Calculated properties

formula	symmetry	case	method	remark	V/N [Å³/atom]	measured
SrMnWO₆	P312, trigonal	-	SCAN+rVV10	-	13	-
Cu2ZnGeS3Te	Cm	-	PET-OMat-S (machine-learned potential)	-	21	-
8H-zinc(II) sulfide	P6₃mc, hexagonal	-	MACE-MPA-0 (machine-learned potential)	-	20	volume = 19.71 Å³/atom (8-layer polytype, diffraction)
MgMnO₂	P2₁/m, monoclinic	-	rigid-ion Morse (force field)	-	10	-
Pb3P2O8	C2/m	-	rev-vdW-DF2	doubtful: it relaxed to a cell whose proportions differ from the given one's by over 8%	14	Pb3P2O8 (C2/c): volume = 15.05 Å³/atom (diffraction)
Ti₇Mn₂	C2/m, monoclinic	under biaxial strain of -1.6% in the (001) plane	SevenNet-l3i5 (machine-learned potential)	-	15	-
HfIr	P4/mmm, tetragonal	-	r²SCAN	-	17	-
La₄RhAu₂In	R3̄m, rhombohedral	-	GGA-PBEsol	-	26	-
VHfS₄	I4̄, tetragonal	-	r²SCAN	-	27	-
krypton	Fm3̄m, cubic	-	PBEsol+D3(BJ)	-	45	-
Au5Si3	P4/mmm	-	MACE-MPA-0 (machine-learned potential)	-	17	-
HfZr₃Mo₂Si₄	Amm2, orthorhombic	under biaxial strain of +2% in the (001) plane	PET-OMAD-S (machine-learned potential)	-	17	-
CsNaBr2	P4/nmm	+1.5% biaxial strain in the (001) plane	PET-OMAD-S (machine-learned potential)	-	38	-
Sb₂STe₂	P2/m, monoclinic	-	r2SCAN+D3(BJ)	-	30	-
BaInSn₄	Immm, orthorhombic	-	GGA-PBEsol	-	29	-
rhombohedral perovskite LaCuO₃	-	-	GGA-PBEsol	-	11	volume = 11.54 Å³/atom (diffraction)
VPt₅Ag₂	I4/mmm, tetragonal	-	r²SCAN	-	15	-
CH₃GeNO	Pnma, orthorhombic	under 4 GPa	PET-OMat-S+D3(BJ) (machine-learned potential)	-	10	-
Sc₂HfNiCu₂Al₃	Amm2, orthorhombic	under biaxial strain of +1.2% in the (001) plane	GGA-PBEsol	-	16	-
Hf4N	Cmce	at 10 GPa	MACE-MPA-0 (machine-learned potential)	-	17	-
Sc₄PSeS₂	P2/m, monoclinic	under biaxial strain of +1% in the (100) plane	GGA-PBEsol	-	18	-
Sc₂FeAl₄Ga₂	I4/mmm, tetragonal	-	GGA-PBEsol	-	17	-
In₂GaP₂As	Imm2, orthorhombic	-	WC	-	25	-
Y₂CuAgSe₄	C2/m, monoclinic	100% unlike-species pairs, C2/m ordering	MACE-MPA-0 (machine-learned potential)	-	25	-
Hf3PtCu2Zn3	P-62m	-	GGA-PBEsol	-	16	-
LiLuCl₄	I4₁/a, tetragonal	-	r²SCAN	-	22	-
Pt₂Co₃In₃	P6̄2m, hexagonal	-	r²SCAN	-	17	-
NOClF₄	I4cm, tetragonal	under 0.5 GPa	r2SCAN+D3(BJ)	-	13	-
YIr₂GeP	I4mm, tetragonal	-	HSE	-	16	-
Ca₃Li₄In₂	C2/m, monoclinic	-	r²SCAN	-	25	-
V₃Co₇	C2/m, monoclinic	under biaxial strain of -0.5% in the (100) plane	MEAM (force field)	-	11	-
Mo₃VSe₃Te₅	P3m1, trigonal	-	r2SCAN+rVV10	-	24	-